{"formula": "BN", "sg": "P63/mmc", "experimental value": "BN (hexagonal (layered), P63/mmc): smallest direct gap = 6.42 eV (film, 300 K, photocurrent excitation spectroscopy)", "xc": "GW (G0W0@PBE)", "calculated minimum vertical band gap [eV]": 5.924}
{"formula": "rhombohedral BaTiO3", "sg": "R3m", "case": "pressure: 2.5 GPa", "experimental value": "BaTiO3 (tetragonal, P4mm) at ambient pressure: smallest direct gap = 3.13 eV (single crystal, 298 K, from k^2 extrapolation, optical absorption edge)", "xc": "HSE06", "calculated minimum vertical band gap [eV]": 3.760}